BEEF-vdW run on Ca4GdO(BO3)3 (space group Cm) finished: bulk modulus = 93 GPa
r2SCANh run on NaAl11O17 (space group P63/mmc) finished: bulk modulus = 170 GPa; vs expt.: bulk modulus 150 GPa (β-Al2O3)
r2SCAN+rVV10 run on LiN3 (space group C2/m) finished: bulk modulus = 43 GPa; vs expt.: bulk modulus 19.1 GPa (equation of state)
optB86b-vdW, under hydrostatic pressure run on wolframite-type MnWO4 finished: bulk modulus = 130 GPa; vs expt.: bulk modulus 131 GPa (single crystal, high-pressure single-crystal diffraction of Macavei and Schulz)
PBE run on Bi12GeO20 (space group I23) finished: bulk modulus = 50 GPa; vs expt.: bulk modulus 63 GPa (powder, synchrotron X-ray diffraction under pressure)
B3LYP run on kieserite-type FeSO4·H2O finished: bulk modulus = 46 GPa; vs expt.: bulk modulus 45.2 GPa (high-pressure XRD)
r2SCAN0 run on CdSb (space group Pbca) finished: bulk modulus = 50 GPa
AFQMC, under hydrostatic pressure run on thenardite-type Cd2SiO4, on the r2SCAN structure (remark: in a supercell of 14 atoms, carried to the infinite crystal by the RPA) finished: bulk modulus = 121 GPa; vs expt.: bulk modulus 119.2 GPa (single crystal, 298 K, single-crystal X-ray diffraction in a diamond-anvil cell to 9.51 GPa)
RPBE run on BaMgF4 (space group Cmc21) finished: bulk modulus = 51 GPa; vs expt.: bulk modulus 60.65 GPa (orthorhombic, 293 K, adiabatic, Hill average of single-crystal constants, ultrasonic pulse)
LAK run on half-Heusler LaPdBi finished: bulk modulus = 63 GPa
rev-vdW-DF2 run on zinc-blende CuCl finished: bulk modulus = 54 GPa; vs expt.: bulk modulus 40 GPa (cubic ZnS type, mean cation polyhedral modulus, equals crystal's by symmetry)
B3LYP run on ilmenite (FeTiO3) finished: bulk modulus = 164 GPa; vs expt.: bulk modulus 177 GPa (high-pressure X-ray diffraction)
RPA run on tetragonal CsPb2Br5, on the r2SCAN+rVV10 structure (remark: Reuss's bound; only a stand-in for this quantity) finished: bulk modulus = 17 GPa; vs expt.: bulk modulus 11.5 GPa (tetragonal layered, high-pressure diffraction)
r2SCAN0 run on rock-salt CsH (space group Fm-3m) finished: bulk modulus = 10 GPa; vs expt.: bulk modulus 8 GPa (powder, high-pressure X-ray diffraction)
SCAN run on Mo2BC (space group Cmcm) finished: bulk modulus = 339 GPa
PBEsol, Reuss's bound at 300 K, on the crystal relaxed again in that run on rock-salt RbBr finished: bulk modulus = 12 GPa; vs expt.: bulk modulus 13 GPa (NaCl structure, 298 K, adiabatic)
r2SCAN0 run on SmAlO3 (space group Pnma) finished: bulk modulus = 210 GPa; vs expt.: bulk modulus 198 GPa (perovskite, isotropic aggregate)
r2SCAN+D3 run on AgAuTe4 (space group P2/c) finished: bulk modulus = 35 GPa; vs expt.: bulk modulus 41.1 GPa (low-pressure monoclinic P2/c, single crystal, 300 K, high-pressure XRD)
RPA run on NaSi3BO8 (space group P-1), on the r2SCAN structure (remark: Reuss's bound; only a stand-in for this quantity) finished: bulk modulus = 68 GPa; vs expt.: bulk modulus 68.7 GPa (triclinic feldspar, B ordered in T1o, high-pressure powder X-ray diffraction)
r2SCAN+D3 run on α-PbAlO(BO3) finished: bulk modulus = 92 GPa
PBE0 run on wurtzite CdS finished: bulk modulus = 60 GPa; vs expt.: bulk modulus 62.6 GPa (wurtzite)
rVV10 run on Al (space group Fm-3m) finished: bulk modulus = 79 GPa; vs expt.: bulk modulus 75.2 GPa (isothermal)
PBE+D3 run on FeAl (space group Pm-3m) finished: bulk modulus = 190 GPa; vs expt.: bulk modulus 152 GPa
PBE0 run on gamma'-MoC (space group P63/mmc) finished: bulk modulus = 364 GPa